Nb14VPt (space group P4/mmm), Ti substituting for Nb (site 1 of 5), 1 in 28 by r2SCAN meta-GGA => length of lattice vector a 6.525 Å, unit-cell edge length c 6.536 Å, average of the 8 shortest interatomic distances from the doping site 2.825 Å, relative variation of the volume per atom -0.299 %
Bi2 O2 Te1 (space group No. 139), gadolinium-for-bismuth substitution (GdBi), 1 in 10 by DFT (PBEsol) => length of lattice vector a 3.962 Å, unit-cell edge length c 12.60 Å, average of the 4 shortest interatomic distances from the doping site 2.287 Å, relative variation of the volume per atom -0.439 %
Ge1 Si7 (space group No. 1) by DFT (PBEsol) => length of lattice vector a 3.872 Å, unit cell dimension b 8.639 Å, unit-cell edge length c 10.23 Å
In5 Ni1 Y3 (space group No. 157) by r2SCAN meta-GGA => length of lattice vector a 7.434 Å, unit-cell edge length c 4.413 Å
Ba2 Cu2 S5 U1 (space group No. 12) by DFT (PBEsol) => length of lattice vector a 13.45 Å, unit cell dimension b 3.987 Å, unit-cell edge length c 9.187 Å [observed: a = 13.606, b = 4.082, c = 9.322 Å (153 K, on the paper's own axes)]
La1 S1 Se1 Y1 (space group No. 160) by r2SCAN meta-GGA => length of lattice vector a 4.082 Å, unit-cell edge length c 20.54 Å
In1 Pt5 (space group No. 189), silver-for-platinum substitution (AgPt) (next to 2 In and 10 Pt), 1 in 30 by r2SCAN meta-GGA => length of lattice vector a 4.886 Å, unit-cell edge length c 4.654 Å, average of the 12 shortest interatomic distances from the doping site 2.842 Å, relative variation of the volume per atom 0.316 %
Mg1 O4 Se1 (space group No. 62) by HSE06 hybrid DFT => length of lattice vector a 9.026 Å, unit cell dimension b 6.777 Å, unit-cell edge length c 4.948 Å
Cu2 S3 Se1 Si1 Zn1 (space group No. 8) by HSE06 hybrid DFT => length of lattice vector a 7.560 Å, unit cell dimension b 7.490 Å, unit-cell edge length c 6.552 Å, mass density 4.316 g cm⁻³, mean nearest-neighbour distance 2.232 Å, lattice angle β of the conventional cell 124.8 degrees
Mo2 Ni1 Ru3 (space group No. 8) by r2SCAN meta-GGA => length of lattice vector a 4.714 Å, unit cell dimension b 2.720 Å, unit-cell edge length c 12.89 Å, mass density 11.13 g cm⁻³, mean nearest-neighbour distance 2.631 Å, mean nearest-neighbour (NN) distance of nickel for a coordination number of 12 2.655 Å
Al2 As7 In5 (space group No. 119), zinc-for-indium substitution (ZnIn) (site 1 of 3), 1 in 10 by r2SCAN meta-GGA => length of lattice vector a 4.178 Å, unit-cell edge length c 42.13 Å, average of the 4 shortest interatomic distances from the doping site 2.468 Å, relative variation of the volume per atom -1.761 %
Ag1 F1 Sr1 Te1 (space group No. 129) by HSE06 hybrid DFT => length of lattice vector a 4.349 Å, mass density 6.190 g cm⁻³, mean nearest-neighbour distance 2.718 Å, mean nearest-neighbour (NN) distance of silver for a coordination number of 8 2.985 Å [observed: a = 4.34 Å]
Hf3 Pt2 S3 Se7 (space group No. 156) by r2SCAN+D3(BJ) => length of lattice vector a 3.683 Å, unit-cell edge length c 28.82 Å
Al2 Pd9 V1 (space group No. 123), cobalt-for-palladium substitution (Co_Pd) (site 1 of 4), 1 in 36 by r2SCAN meta-GGA => length of lattice vector a 3.868 Å, unit-cell edge length c 11.55 Å, average of the 12 shortest interatomic distances from the doping site 2.682 Å, relative variation of the volume per atom -0.172 %
Mo5 Sb4 (space group No. 87), lead-for-antimony substitution (PbSb), 1 in 12 by r2SCAN meta-GGA => length of lattice vector a 10.18 Å, unit-cell edge length c 3.447 Å, average of the 6 shortest interatomic distances from the doping site 2.888 Å, relative variation of the volume per atom 0.192 %
cubic Hf3N4 (space group I-43d), Pd substituting for Hf, 8.33% Pd by DFT (PBEsol) => length of lattice vector a 6.663 Å, average of the 8 shortest interatomic distances from the doping site 2.374 Å, relative variation of the volume per atom 0.522 %